DFT results

Compound & Symmetry & Case & Functional & Volume per atom [A^3/atom] & lab value \\
\hline
Cs₂TiSe₃ & #63 & - & DFT-PBEsol & 34 & - \\
TiPd₂Cd & #123 & - & optB86b-vdW & 16 & - \\
Ag₂CuGaF₆ & #12 & - & SevenNet-l3i5 (machine-learned potential) & 15 & - \\
LaYO3 & P3m1 & - & DFT-r2SCAN & 15 & - \\
Al₃Pt & #221 & - & MACE-MPA-0 (machine-learned potential) & 15 & - \\
OsGe & #198 & - & DFT (LDA) & 14 & - \\
SrMgS₂ & #123 & - & DFT-PBEsol & 23 & - \\
TiIrCoAl & #216 & external pressure of 4 GPa & r²SCAN+rVV10 & 13 & - \\
ScGaAl₂N₄ & #6 & - & PET-OMat-S (machine-learned potential) & 12 & - \\
In₃GaAlN₅ & #160 & - & DFT-PBEsol & 14 & - \\
ordered Ge₀.₂₅Si₀.₇₅ & #156 & - & DFT-r2SCAN & 21 & - \\
MoN (molybdenum mononitride) & #194 & external pressure of 1.5 GPa & TPSS & 10 & MoN (P63mc) at ambient pressure: volume = 10.01 Å³/atom (diffraction) \\
Sc₂Co₂Al & #71 & - & DFT-r2SCAN & 16 & - \\
Nb₅Sn & #10 & - & PET-OMat-S (machine-learned potential) & 19 & - \\
stannite Cu2ZnGeS4 & I-42m & -1% biaxial strain in the (001) plane & CHGNet 0.3.0 (machine-learned potential) & 19 & - \\
YNaSSe & #65 & - & DFT (LDA) & 23 & - \\